Computed values

orthorhombic chromium(VI) oxide in Ama2; r2SCAN+U+rVV10; mean atomic volume 13.7 A^3/atom; vs observed: volume 14.71 Å³/atom (diffraction)
hexagonal FeSe in P63/mmc; r2SCAN; mean atomic volume 17.7 A^3/atom; vs observed: volume 17.02 Å³/atom (diffraction)